Computed values

compound & symmetry & system & functional & remark & result & experiment \\
\hline
TiSe & No. 194 & +1% strain along the [0001] axis, no transverse cell relaxation & PBEsol & - & calculated band gap 0.0 eV & - \\
ZnTiTeO$_6$ & No. 149 & - & r2SCAN & - & conduction-band effective mass 0.53 mₑ & - \\
La$_5$SbP$_4$ & No. 71 & - & HSE06 & - & calculated band gap 0.0 eV & - \\
In3Ga2Al2P7 & R3m & - & PBEsol & - & conduction-band effective mass 0.19 mₑ & - \\
V$_2$Co$_3$ & No. 139 & - & LDA & - & ΔH$_f$ -0.2 eV atom⁻¹ & - \\
MgCd2Zn4O7 & Cm & -1% biaxial strain in the (001) plane & r2SCAN & - & V/N 11 A^3/atom & - \\
NiAlGe & No. 216 & +2.4% [110] uniaxial strain & PBEsol & without LO-TO splitting & maximum zone-center phonon frequency (no LO-TO splitting) 295 cm⁻¹ & - \\
In3SbS2 & Fmmm & - & PBEsol & - & DOS within ~0.4 eV of E$_F$ 0.312 states/eV per atom; max. Γ phonon freq. (computed cell) 246.4 cm⁻¹ & - \\
B$_2$AsSb & No. 160 & -1.5% [1$\bar{1}$00] uniaxial strain & PBEsol & - & strain-induced change in total energy 2.743 meV per atom; uniaxial stress (tension positive) -3.698 GPa & - \\
Ga$_4$AlAs$_3$N$_2$ & No. 5 & P = 12 GPa & HISS & without LO-TO splitting & maximum zone-center phonon frequency (no LO-TO splitting) 695 cm⁻¹ & - \\
hexagonal Mg$_3$BN$_3$ & - & P = 4 GPa & PET-OMat-S (machine-learned potential) & - & V/N 12 A^3/atom & Mg3BN3 (P63/mmc) at ambient pressure: volume 12.46 Å³/atom (diffraction) \\
WHfS3Se & P3m1 & - & r²SCAN+rVV10 & - & density ρ 7.178 g cm⁻³; average nearest-neighbor distance ⟨d$_{NN}$⟩ 2.497 angstrom; length of lattice vector a 3.474 angstrom; lattice parameter c 11.90 angstrom; ⟨d$_{NN}$⟩ (W site, 6-fold coordination) 2.506 angstrom & - \\
MnFeAgAl$_3$ & No. 139 & - & AM05 & - & calculated band gap 0.0 eV & - \\
CdPbSn$_2$Te$_4$ & No. 10 & - & HSE06 & - & calculated band gap 0.0 eV & - \\
Cs$_4$Sn$_3$PbSb$_4$ & No. 156 & (10$\bar{1}$0)-plane biaxial strain: -2.4% & HSE06 & - & calculated band gap 0.5 eV & - \\
YScSi & No. 129 & - & mBEEF & - & V/N 23 A^3/atom & - \\
InAsO$_4$ & No. 63 & - & r2SCAN & - & conduction-band effective mass 0.30 mₑ & - \\
Cd$_2$SnPbPAs$_3$ & No. 1 & - & LDA & - & softest optical mode frequency at q = 0 (negative if unstable) 43.91 cm⁻¹ & - \\
Cu$_2$HgSnS$_3$Te & No. 8 & - & r²SCAN+SOC & - & DOS within ~0.4 eV of E$_F$ 0.123 states/eV per atom & - \\
W$_2$PtPd$_3$ & No. 25 & at the lattice parameters of Nb$_2$PtPd$_3$ & PBEsol & - & DOS within ~0.2 eV of E$_F$ 0.584 states/eV per atom; direction-averaged Drude plasma frequency 5.093 eV; direction-averaged ρλ 10.35 10⁻¹⁶ Ω m² & - \\
Ir$_2$CoNi & No. 119 & - & PBEsol & - & DOS within ~0.2 eV of E$_F$ 1.218 states/eV per atom; average electron speed at the Fermi level 3.289 10⁵ m/s; G$_{Hill}$ 173.9 GPa; Young's modulus (Voigt–Reuss–Hill average) 443.1 GPa; c$_{11}$ 468.9 GPa; c$_{12}$ 257.7 GPa & - \\
MnIn & No. 221 & - & HSE06 & not the ground state & net spin moment 0.0 μB per atom & - \\
Cs2SrF4 & I4/mmm & - & HSE06 & - & length of lattice vector a 4.765 angstrom; lattice parameter c 15.03 angstrom; density ρ 4.179 g cm⁻³; average nearest-neighbor distance ⟨d$_{NN}$⟩ 2.528 angstrom; d$_{min}$(F–first shell) 2.383 angstrom; distance from fluorine to the furthest atom in its first coordination sphere 2.406 angstrom & - \\
SrMg$_2$ZnGa & No. 107 & - & SOGGA11 & - & ΔH$_f$ -0.3 eV atom⁻¹ & - \\